First-principles data

Q: What does LAK give for ideal β-cristobalite GeO2?
A: The atomic volume is 20.9 Å³ per atom.
When GeO2 (P42/mnm) is measured, the volume is 9.20 Å³/atom (diffraction).

Task: estimate the r2SCAN result for Rb2MnS2 (Ibam) (remark: not the ground state).
Answer: unit-cell edge length a 7.085 Å, lattice parameter b 13.24 Å, lattice parameter c 6.392 Å, theoretical density 3.211 g cm⁻³ and average nearest-neighbor distance ⟨d_NN⟩ 2.809 Å
Experimentally, it has a = 7.119, b = 13.14, c = 6.295 Å (diffraction, on the paper's own axes).

Task: estimate the mBJ result for delafossite AgTaN2.
Answer: directionally averaged hole effective mass (harmonic mean) 0.427 m_0

Q: What does PBEsol give for BiGaO3 (R3c) (-2.25% biaxial strain in (0001), no Poisson relaxation)?
A: The computed smallest valence-to-conduction band gap at the same k-point is 3.217 eV.

Task: estimate the PBEsol result for Cu2ZnO4 (I41/a) (biaxially strained by +0.5% in the (110) plane).
Answer: lattice parameter c 8.100 Å, theoretical density 5.963 g cm⁻³, average nearest-neighbor distance ⟨d_NN⟩ 1.869 Å, shortest bond length from Cu to its first coordination sphere 1.850 Å, maximum first-shell bond length around copper 1.858 Å and ε_zz (z normal to the (110) plane) -0.751 %

Q: What does revPBE+D3(BJ) give for wurtzite AlAs (biaxially strained by +2% in the (0001) plane)?
A: The atomic volume is 22.9 Å³ per atom.
Measurements on unstrained AlAs (F-43m) find a volume of 22.67 Å³/atom (diffraction).

Q: What does PBEsol give for In2Ga2NAs3 (Pm)?
A: The average distance from the N site to its 4 nearest neighbors is 2.133 Å.

Q: What does MACE-MPA-0+D3(BJ) (machine-learned potential) give for rock-salt RbBr (Fm-3m) (at 1 GPa)?
A: The atomic volume is 37.7 Å³ per atom.
In the lab, RbBr (Fm-3m) at ambient pressure shows a volume of 40.65 Å³/atom (diffraction).